Calculated properties

With PET-OMAD-S (machine-learned potential), we obtain for Cd1 Cu3 S2 Se2 (P3m1) a bulk modulus of 73 GPa.

Calculations on pyrite-type CdSe2 with PBEsol yield a bulk modulus of 58 GPa.

Calculations on Ca2 La1 Nb1 O6 (Fm-3m) with PBEsol yield a formation energy of -2.78 eV/atom.

With HSE06@PBE, we obtain for wurtzite zinc telluride (P63mc) (-2% uniaxial strain along [0001]) a computed smallest direct gap of 2.155 eV. Measurements on ZnTe (P63mc) find a band gap of 2.3 eV (nanostructure, micro-photoluminescence of single nanowires at room temperature).

With rev-vdW-DF2, we obtain for As1 Bi1 Ge2 Se5 (P3m1) a formation energy of -0.22 eV/atom.

With r2SCAN, we obtain for Se (Pm-3m) (remark: doubtful: it includes the strain energy of another functional's geometry) an energy relative to the P3221 structure of 246.3 meV/atom.

Calculations on As1 B1 In1 N1 (R3m) with PBE yield a density of states within about 0.2 eV of the Fermi level of 0.036 states/eV per atom.

Calculations on As1 S3 Tl3 (R3m) (+4.5% shear strain between [0001] and [11-20]) with WC yield a mean electron effective mass of 0.30 m_e.

With PBE, we obtain for PbZnSeTe (R3m) a hole mass (harmonic mean over directions) of 0.412 m_e.

Calculations on ordered Cd0.5Zn0.5S0.75Se0.25 (P3m1) with PBE yield an elastic constant C13 of 37.20 GPa, an elastic constant C33 of 105.9 GPa, an elastic constant C44 of 18.56 GPa, a Poisson's ratio (Hill average) of 0.331, a longitudinal speed of sound in a polycrystal of 4.322 km/s and a transverse speed of sound in a polycrystal of 2.171 km/s.

Calculations on Cs2 Ge3 O9 Ti1 (P63/m) (+1.5% biaxial strain in the (0001) plane) with PBE yield a volume of 16.7 Å³/atom. As measured, unstrained Cs2 Ge3 O9 Ti1 (P63/m) has a volume of 15.46 Å³/atom (diffraction).

With SCAN, we obtain for ordered HfSe1.75Te0.25 (Pm) (+2% biaxial strain in the (001) plane) a computed band gap of 0.18 eV.

Calculations on C1 Pb7 (Amm2) with r2SCAN yield a volume of 33.0 Å³/atom.

Calculations on CrTaS4 (Cmmm) (+0.75% uniaxial strain along [010]) with PBEsol yield a longest distance from Cr to its first shell of neighbours of 2.393 Å and a mean transverse strain of -0.108 %.

With LDA, we obtain for InS (P63/mmc) (started as NiAs type) (remark: doubtful: it includes the strain energy of another functional's geometry) an energy relative to the P63/mmc structure of 72.44 meV/atom.

Calculations on Cu2InGaO4 (Pnnm) (+1% biaxial strain in the (100) plane) with BLYP yield a volume of 13.7 Å³/atom.

Calculations on Cr3 K1 O8 (C2/m) (-2% uniaxial strain along [001]) with LDA yield a largest spin moment on one atom of 1.703 μB.

With LDA, we obtain for dilithium metasilicate (Li2SiO3) (Cmc21) (-0.8% biaxial strain in the (100) plane) a lattice constant a of 9.306 Å, a lattice constant b of 5.249 Å, a lattice constant c of 4.575 Å, a density of 2.674 g/cm³, a mean distance to the nearest neighbour of 1.705 Å and a shortest distance from Li to its first shell of neighbours of 1.881 Å. Experimentally, Li2SiO3 (Cmc21) has a = 9.394, b = 5.404, c = 4.649 Å (298 K, diffraction, on the paper's own axes). Experimentally, unstrained Li2SiO3 (Cmc21) has a density of 2.52 g/cm³ (298 K).

With PET-OMat-S (machine-learned potential), we obtain for ordered Mg0.5Cd0.5Sn0.5Ge0.5O3 (R3) (-3% biaxial strain in the (0001) plane) an energy relative to the unstrained cell of 22.80 meV/atom and a mean in-plane stress, positive in tension of -10.92 GPa.

With PBEsol, we obtain for ordered Sn0.25Si0.25Ge0.5 (I-42d) (-1% biaxial strain in the (001) plane) a lattice constant a of 5.773 Å, a lattice constant c of 11.67 Å, a density of 4.987 g/cm³, a mean distance to the nearest neighbour of 2.459 Å, a shortest distance from Si to its first shell of neighbours of 2.405 Å and a longest distance from Si to its first shell of neighbours of 2.405 Å.

Calculations on SnGeSi (Cm) (+1.6% biaxial strain in the (001) plane, other dimensions held) with PBE yield a mean distance to the nearest neighbour of 2.505 Å, a shortest distance from Si to its first shell of neighbours of 2.389 Å and a longest distance from Si to its first shell of neighbours of 2.647 Å.

With LDA, we obtain for manganese diselenide (MnSe2) (Pa-3) (spins ferromagnetic) a density of states within about 0.4 eV of the Fermi level of 0.887 states/eV per atom, a spin polarisation near the Fermi level of -84.32 % and a largest spin moment on one atom of 1.136 μB. When MnSe2 (pyrite, Pa-3) is measured, the ordered moment is 5 μB (for Mn).

With PET-MAD-S 1.6 (machine-learned potential), we obtain for Hf2GeSiTe2 (P-4m2) (+3% biaxial strain in the (001) plane) (remark: doubtful: it relaxed to a cell whose proportions differ from the given one's by over 8%) an energy relative to the unstrained cell of 20.66 meV/atom and a mean in-plane stress, positive in tension of 4.362 GPa.

Calculations on ordered YSc2.5Ga0.5N4 (P4/mmm) (+2% biaxial strain in the (001) plane, other dimensions held) with SevenNet-l3i5 (machine-learned potential) yield a lowest optical phonon at the zone centre (negative if imaginary) of -138.4 cm⁻¹.

Calculations on Li3TaSe2Te2 (Cmm2) with r2SCAN yield a computed band gap of 2.26 eV.

Calculations on ordered Al0.25Ga0.75N (P3m1) (-1.5% uniaxial strain along [11-20]) with PBEsol (remark: without LO-TO splitting) yield a highest zone-center phonon frequency of 761 cm-1.

With PBE+D3(BJ), we obtain for Hf3 S4 Se2 (P-3m1) (P-3m1 order with 17% unlike pairs) a lattice constant a of 3.637 Å, a lattice constant c of 17.60 Å, a density of 6.768 g/cm³ and a mean distance to the nearest neighbour of 2.579 Å.

With PBE, we obtain for RuPtCu2Al8 (C222) a volume of 15.5 Å³/atom.

With r2SCAN, we obtain for ordered GaSb0.5As0.5 (P-4m2) a formation energy of -0.31 eV/atom.

Calculations on Hf1 O8 Si3 (P2/m) with PBEsol yield a computed band gap of 1.76 eV.

With r2SCAN, we obtain for ordered Ba1.5Sr0.5H3NSe6 (P-6) a volume of 24.0 Å³/atom.

With SevenNet-0 (machine-learned potential), we obtain for ordered PdGe0.5Si0.5 (P4mm) (+2.25% shear strain between [110] and [001]) an energy relative to the unstrained cell of -0.927 meV/atom and a shear stress of -0.633 GPa.